DFT results

[PBE+D3] chalcopyrite silver gallium sulfide (I-42d, no. 122): unit cell dimension a = 5.712 Å, unit cell dimension c = 10.428 Å; vs experimental value: a = 5.757 Å
[LAK] hexagonal gallium(II) sulfide: unit cell dimension a = 3.658 Å, unit cell dimension c = 15.829 Å; vs experimental value: a = 3.587, c = 15.504 Å (2H hexagonal (beta), X-ray diffraction)
[rVV10] rhombohedral K2CaC2O6 (R-3m, no. 166): unit cell dimension a = 5.406 Å, unit cell dimension c = 17.902 Å; vs experimental value: a = 5.382, c = 18.156 Å (diffraction)
[r2SCANh] fluorite-type CoSi2 (Fm-3m): unit cell dimension a = 5.294 Å; vs experimental value: a = 5.365 Å (fluorite, 298 K)
[HSE06+D3] kesterite-type copper zinc germanium sulfide: unit cell dimension a = 5.278 Å, unit cell dimension c = 10.420 Å; vs experimental value: a = 5.342, c = 10.51 Å (X-ray diffraction)
[PBE] cubic Pt2Tm (Fd-3m, no. 227): unit cell dimension a = 7.645 Å; vs experimental value: a = 7.556 Å (diffraction)
[vdW-DF2] cubic thallium chloride (Pm-3m, no. 221): unit cell dimension a = 3.981 Å; vs experimental value: a = 3.84 Å (CsCl type, 298 K)
[MS2] tetragonal Au2Hf (I4/mmm, no. 139): unit cell dimension a = 3.515 Å, unit cell dimension c = 8.653 Å; vs experimental value: a = 3.527, c = 8.663 Å (MoSi2 type)
[AM05] cubic Pt3Ho (Pm-3m, no. 221): unit cell dimension a = 4.039 Å; vs experimental value: a = 4.064 Å (diffraction)
[r2SCAN+rVV10] ilmenite-type sodium bismuthate: unit cell dimension a = 5.570 Å, unit cell dimension c = 15.706 Å; vs experimental value: a = 5.567, c = 15.989 Å (neutron powder diffraction)
[r²SCAN] hexagonal diiron phosphide (P-62m, no. 189): unit cell dimension a = 5.780 Å, unit cell dimension c = 3.400 Å; vs experimental value: a = 5.864, c = 3.46 Å (C22 type, X-ray diffraction)
[vdW-DF2] tetragonal V5Ge3 (I4/mcm, no. 140): unit cell dimension a = 9.763 Å, unit cell dimension c = 4.953 Å; vs experimental value: a = 9.55, c = 4.83 Å (W5Si3 type)
[AM05] orthorhombic strontium hafnate (Pnma, no. 62): unit cell dimension a = 5.789 Å, length of lattice vector b = 8.142 Å, unit cell dimension c = 5.748 Å; vs experimental value: a = 5.765, b = 8.134, c = 5.752 Å (powder, neutron diffraction, on the paper's own axes)
[revPBE+D3] LaPd2As2 (I4/mmm): unit cell dimension a = 4.235 Å, unit cell dimension c = 10.427 Å
[BLYP] α-tin: unit cell dimension a = 6.810 Å; vs experimental value: a = 6.46 Å (α)
[revPBE+D3] TiOBr (Pmmn): unit cell dimension a = 3.341 Å, length of lattice vector b = 4.005 Å, unit cell dimension c = 7.755 Å; vs experimental value: a = 3.485 Å (short in-plane axis, on the paper's own axes)
[r2SCAN+D4] delafossite copper gallium oxide: unit cell dimension a = 2.954 Å, unit cell dimension c = 17.120 Å; vs experimental value: a = 2.98 Å (delafossite)
[revPBE+D3] orthorhombic Cu3BiS3 (P212121, no. 19) (remark: it relaxed far from the starting structure): unit cell dimension a = 6.128 Å, length of lattice vector b = 7.408 Å, unit cell dimension c = 10.397 Å; vs experimental value: a = 6.716, b = 7.723, c = 10.395 Å (diffraction, on the paper's own axes)
[r2SCAN+D4] trigonal Mn2SrAs2 (P-3m1, no. 164): unit cell dimension a = 4.305 Å, unit cell dimension c = 7.308 Å; vs experimental value: a = 4.296, c = 7.3 Å (trigonal CaAl2Si2-type, 300 K, hexagonal setting, powder XRD Rietveld)
[vdW-DF3-opt2] α-divanadium carbide: unit cell dimension a = 4.516 Å, length of lattice vector b = 5.713 Å, unit cell dimension c = 5.003 Å; vs experimental value: a = 4.57, b = 5.742, c = 5.026 Å (diffraction, on the paper's own axes)
[vdW-DF3-opt2] tetragonal lutetium nickel borocarbide (I4/mmm, no. 139): unit cell dimension a = 3.451 Å, unit cell dimension c = 10.507 Å; vs experimental value: a = 3.464, c = 10.631 Å (diffraction)
[BLYP] Th7Rh3 (P63mc): unit cell dimension a = 10.243 Å, unit cell dimension c = 6.448 Å; vs experimental value: a = 10.031, c = 6.287 Å (D102)
[r2SCAN0] Ba3GeS5 (Pnma): unit cell dimension a = 12.086 Å, length of lattice vector b = 9.569 Å, unit cell dimension c = 8.657 Å; vs experimental value: a = 12.053, b = 9.55, c = 8.598 Å (296 K, diffraction, on the paper's own axes)
[r²SCAN] rock-salt LaTe (Fm-3m): unit cell dimension a = 6.493 Å; vs experimental value: a = 6.422 Å (diffraction)
[AM05] cubic silicon pyrophosphate (Pa-3, no. 205): unit cell dimension a = 7.706 Å; vs experimental value: a = 7.46 Å (cubic high-temperature form, X-ray powder diffraction)
[OFR2] orthorhombic NaGe3P3 (Pmc21, no. 26): unit cell dimension a = 3.612 Å, length of lattice vector b = 8.327 Å, unit cell dimension c = 10.328 Å; vs experimental value: a = 3.628, b = 8.407, c = 10.332 Å (93 K, diffraction, on the paper's own axes)
[AM05] SbTeI (C2/m): unit cell dimension a = 15.479 Å, length of lattice vector b = 4.229 Å, unit cell dimension c = 9.839 Å, lattice angle β = 133.12 deg; vs experimental value: a = 13.698, b = 4.229, c = 9.191 Å (monoclinic, single crystal, single-crystal XRD, on the paper's own axes)
[vdW-DF2] h-yttrium manganite (P63cm, no. 185): unit cell dimension a = 6.244 Å, unit cell dimension c = 11.692 Å; vs experimental value: a = 6.13, c = 11.505 Å (hexagonal, 298 K)
[PBE] langasite-type STGS: unit cell dimension a = 8.407 Å, unit cell dimension c = 5.125 Å; vs experimental value: a = 8.293, c = 5.078 Å (diffraction)
[rev-vdW-DF2] α-tin selenide: unit cell dimension a = 11.628 Å, length of lattice vector b = 4.193 Å, unit cell dimension c = 4.473 Å; vs experimental value: a = 11.497, b = 4.151, c = 4.452 Å (powder XRD, on the paper's own axes)
[r2SCAN-L] tetragonal Hg6Cs2S7 (P42nm, no. 102): unit cell dimension a = 14.200 Å, unit cell dimension c = 4.224 Å; vs experimental value: a = 14.063, c = 4.189 Å (tetragonal, 215 K)
[r²SCAN] MoSi2-type Hf2Cu (I4/mmm): unit cell dimension a = 3.159 Å, unit cell dimension c = 11.143 Å; vs experimental value: a = 3.164, c = 11.153 Å (C11b)